{"formula": "In4Al2P3As3", "sg": "P3m1", "xc": "DFT (PBEsol)", "calculated band gap [eV]": 0.31}
{"formula": "CuBiSCl2", "sg": "Cmcm", "case": "+2% uniaxial strain along [100]", "xc": "PBE+D3", "calculated band gap [eV]": 0.57, "observed": "unstrained CuBiSCl2 (Cmcm): band gap = 1.44 eV (polycrystal, optical transmission)"}
{"formula": "CrNbGe", "sg": "#189", "case": "ε_[0001] = +4.5%, uniaxial", "xc": "DFT (PBEsol)", "calculated band gap [eV]": 0.00}
{"formula": "VTaC2", "sg": "#186", "case": "under an applied pressure of 5 GPa", "xc": "DFT (PBEsol)", "calculated band gap [eV]": 0.00}
{"formula": "Ru3Sb4", "sg": "C2/m", "case": "+1.5% uniaxial strain along [010]", "xc": "DFT (PBE)", "calculated band gap [eV]": 0.00}
{"formula": "NbTaN2", "sg": "#40", "case": "(100) in-plane biaxial strain of +1.6%", "xc": "PW91", "calculated band gap [eV]": 0.00}
{"formula": "WSeS", "case": "sheet", "xc": "DFT (PBEsol)", "calculated band gap [eV]": 1.82}
{"formula": "diniobium pentoxide", "sg": "#59", "xc": "DFT (PBE)", "calculated band gap [eV]": 2.47, "observed": "Nb2O5 (amorphous): band gap = 3.4 eV"}
{"formula": "Ti2GaAl", "sg": "P4/mmm", "case": "+4.5% uniaxial strain along [110]", "xc": "rVV10", "calculated band gap [eV]": 0.00}
{"formula": "aluminium nitride", "sg": "#187", "xc": "B3PW91", "calculated band gap [eV]": 3.27, "observed": "AlN (wurtzite, P63mc): band gap = 6.2 eV (300 K, direct)"}
{"formula": "NaH6SO6F", "sg": "#146", "xc": "DFT (r2SCAN)", "calculated band gap [eV]": 5.07}
{"formula": "BiSbSe2Te", "sg": "#160", "xc": "HSE06@PBE", "calculated band gap [eV]": 0.70, "observed": "BiSbSe2Te (phase not stated): band gap = 0.3 eV (single crystal, approximate, bulk gap of topological insulator)"}
{"formula": "HfZrNb2O8", "sg": "Pm", "case": "+0.75% uniaxial strain along [001]", "xc": "DFT (PBEsol)", "calculated band gap [eV]": 0.00}
{"formula": "CdGeBi2", "sg": "#122", "xc": "DFT (r2SCAN)", "calculated band gap [eV]": 0.00}
{"formula": "Pb3HfSn2O9", "sg": "P4/mmm", "xc": "HSE06@PBE", "calculated band gap [eV]": 3.70}
{"formula": "TaNb2N3", "sg": "Cm", "case": "-2.4% biaxial strain in the (001) plane", "xc": "DFT (PBEsol)", "calculated band gap [eV]": 0.00}